Simulation summary

| Formula | Symmetry | System | Theory | Remark | Result | experiment |
|---|---|---|---|---|---|---|
| ZrCo2As2 | I4/mmm | - | DFT (PBEsol) | without LO-TO splitting | top zone-centre optical mode 329 1/cm | - |
| In3AlAs2Sb2 | P3m1 | -1% [0001] uniaxial strain | DFT (PBEsol) | - | strain energy 0.834 meV atom⁻¹; uniaxial stress σ (positive in tension) -0.892 GPa | - |
| hexagonal-diamond Ge | P63/mmc | -1% uniaxial strain along [1-100] | optB88-vdW | without LO-TO splitting | top zone-centre optical mode 276 1/cm | unstrained Ge (4-layer polytype, P63/mmc): highest zone-centre phonon = 299 cm⁻¹ (powder, Raman) |
| rhombohedral S | - | under 0.5 GPa | rVV10 | without LO-TO splitting | top zone-centre optical mode 430 1/cm | S (R-3) at ambient pressure: highest zone-centre phonon = 471 cm⁻¹ (183 K, Raman) |
| TaMo2W3 | P4/mmm | on the lattice of TaNb2W3 | r2SCAN meta-GGA | - | average DOS within approximately ±0.2 eV of the Fermi level 0.416 states/eV per atom; Drude plasma energy ħω_p averaged over directions 6.370 eV; basal-plane Drude plasma energy ħω_p 6.457 eV; unscreened plasma frequency along c 6.191 eV; (ρλ)_avg over directions 10.02 10⁻¹⁶ Ω m²; resistivity–mean free path product in the basal plane 9.912 10⁻¹⁶ Ω m² | - |
| Ir3Te8 | R-3 | - | PET-OMAD-S (machine-learned potential) | without LO-TO splitting | top zone-centre optical mode 187 1/cm | - |
| Ba3CaSe4 | Cmmm | same cell size and shape as Ba3CaTe4 | DFT (PBEsol) | - | calculated Eg (direct) 2.074 eV | - |
| BaMgO2 | P4/nmm | at 4 GPa | HSE06 hybrid DFT | - | volume 14.5 A^3/atom | - |